DFT results

| Compound | Symmetry | Case | Theory | Remark | Result | experiment |
|---|---|---|---|---|---|---|
| CdHgSTe | P3m1 | +1% biaxial strain in the (0001) plane | Stillinger-Weber (force field) | - | volume 29.5 Å³/atom | - |
| TiSn₂S₆ | - | sheet | HSE06 | - | electron affinity 5.50 eV | - |
| CoTa₂ | Fm3̄m | on the lattice of CoCu2 | PBEsol | - | magnetic moment 0.00 μB/atom | - |
| La2RuAlO6 | P4/mmm | - | PET-OMat-S (machine-learned potential) | - | shear modulus (Hill average) 71.65 GPa; Young's modulus (Hill average) 190.9 GPa; elastic constant C11 276.8 GPa; elastic constant C12 170.4 GPa; elastic constant C13 107.3 GPa; elastic constant C33 385.8 GPa | - |
| Sn₅Si₇ | Cm | +2% biaxial strain in the (001) plane | r2SCAN | - | longest distance from Si to its first shell of neighbours 2.654 Å; strain normal to the (001) plane -0.899 % | - |
| Co4NiSi10 | Immm | - | PBEsol | - | lattice constant a 3.761 Å; lattice constant b 5.319 Å; lattice constant c 18.82 Å; density 5.074 g/cm³; mean distance to the nearest neighbour 2.290 Å; shortest distance from Si to its first shell of neighbours 2.281 Å | - |
| WMoS₂Te₂ | - | sheet | PBE | - | lattice constant a 3.315 Å; lattice constant b 5.982 Å; mean distance to the nearest neighbour 2.534 Å; height between the outermost atoms 3.842 Å; shortest distance from W to its first shell of neighbours 2.393 Å; longest distance from W to its first shell of neighbours 2.824 Å | - |
| B3 TiC | - | - | LDA | - | volume 12.6 Å³/atom | TiC (Fm-3m): volume = 10.13 Å³/atom (diffraction) |
| CaSn₃O₄ | - | sheet, +1% biaxial strain in its plane | PBEsol+D3(BJ) | doubtful | ionization potential 4.93 eV | - |
| ordered AlP₀.₂As₀.₈ | R3m | -0.5% biaxial strain in the (0001) plane | PBEsol | - | volume 22.2 Å³/atom | - |
| Pt₂RuNiSi₄ | Pm | at 12 GPa | PBE | - | lattice constant a 5.468 Å; lattice constant b 3.212 Å; lattice constant c 6.102 Å; density 10.26 g/cm³; mean distance to the nearest neighbour 2.366 Å | - |
| WFeZn₂ | P4/mmm | on the lattice of CrFeZn2 | PW91 | - | density of states within about 0.2 eV of the Fermi level 0.769 states/eV per atom; mean Fermi velocity 3.569 10⁵ m/s; spin polarisation near the Fermi level -27.92 %; largest spin moment on one atom 2.007 μB | - |
| Pb2HfTaO6 | P4/mmm | - | MACE-MPA-0 (machine-learned potential) | - | shear modulus (Hill average) 64.65 GPa; Young's modulus (Hill average) 171.9 GPa; elastic constant C11 299.0 GPa; elastic constant C12 99.47 GPa; elastic constant C13 104.5 GPa; elastic constant C33 294.6 GPa | - |
| B2 AlNi | Pm3̄m | on the lattice of AlCu | r2SCAN | - | calculated band gap 0.00 eV | unstrained AlNi (CsCl structure, Pm-3m): band gap = 0 eV (metallic, no gap) |
| LiTlSnSb₂ | P4̄m2 | - | PBEsol | - | density of states within about 0.2 eV of the Fermi level 0.318 states/eV per atom | - |
| B2 HfCo | Pm-3m | - | PBE | not the ground state | mean Fermi velocity 3.679 10⁵ m/s; spin polarisation near the Fermi level -4.40 % | - |
| InGaS2 | P63mc | - | vdW-DF-cx | - | calculated smallest direct gap 1.059 eV | - |
| SrCaZrTiO₆ | P4̄2c | +2% uniaxial strain along [001] | r²SCAN+D3(BJ)-ATM | - | volume 12.6 Å³/atom | - |
| ZnTe | P6222 | - | GW (G0W0 from PBE) | - | calculated band gap 1.17 eV | ZnTe (phase not stated): band gap = 2.26 eV (300 K, direct; zincblende and wurtzite not distinguished) |
| NbW | Pm3̄m | - | rSCAN | - | density of states within about 0.2 eV of the Fermi level 0.597 states/eV per atom; mean Fermi velocity 8.034 10⁵ m/s | - |
| CdPb2Te3 | C2 | - | rev-vdW-DF2 | without LO-TO splitting | highest zone-center phonon 135 cm-1 | - |
| Mn₆IrPt | P6̄m2 | +1.5% biaxial strain in the (0001) plane, other dimensions held | LDA | - | density of states at the Fermi level 0.731 states/eV per atom | - |
| t-HfO₂ | - | at 7.5 GPa | PBEsol | - | calculated smallest direct gap 4.744 eV | HfO2 (phase not stated) at ambient pressure: smallest direct gap = 5.9 eV |
| C11b Hf₂Cu | - | - | PBEsol | - | density of states within about 0.2 eV of the Fermi level 0.498 states/eV per atom; mean Fermi velocity 4.097 10⁵ m/s | - |
| Ti₃Ta₃C₄Si₂ | P3m1 | +3% biaxial strain in the (10-10) plane | PBEsol | - | lattice constant c 18.21 Å; density 8.664 g/cm³; mean distance to the nearest neighbour 2.230 Å; shortest distance from Ta to its first shell of neighbours 2.146 Å; longest distance from Ta to its first shell of neighbours 2.250 Å; strain normal to the (10-10) plane -2.519 % | - |
| SnIn | Imma | - | PBEsol | - | calculated band gap 0.00 eV | SnIn (phase not stated): band gap = 0 eV (a metal, no gap) |
| Ba₄HgCdSn₂ | R3̄m | - | SevenNet-0 (machine-learned potential) | - | volume 38.4 Å³/atom | - |
| GaTaCl8 | P2 | on the lattice of InTaCl8 | PBE+D3(BJ) | - | mean distance to the nearest neighbour 2.258 Å | - |
| GaIn3N4 | P3m1 | - | PBE | - | volume 15.0 Å³/atom | - |
| GePb₃C₄ | R3m | - | SCAN | doubtful: it includes the strain energy of another functional's geometry | formation energy 1.32 eV/atom | - |
| Bi₂O₂Se | I4/mmm | - | PBE+D3(BJ) | - | calculated band gap 0.44 eV | - |
| AuTe2I | Pmma | -2.4% uniaxial strain along [010] | r2SCAN | - | volume 31.7 Å³/atom | unstrained AuTe2I (Pmma): volume = 30.24 Å³/atom (diffraction) |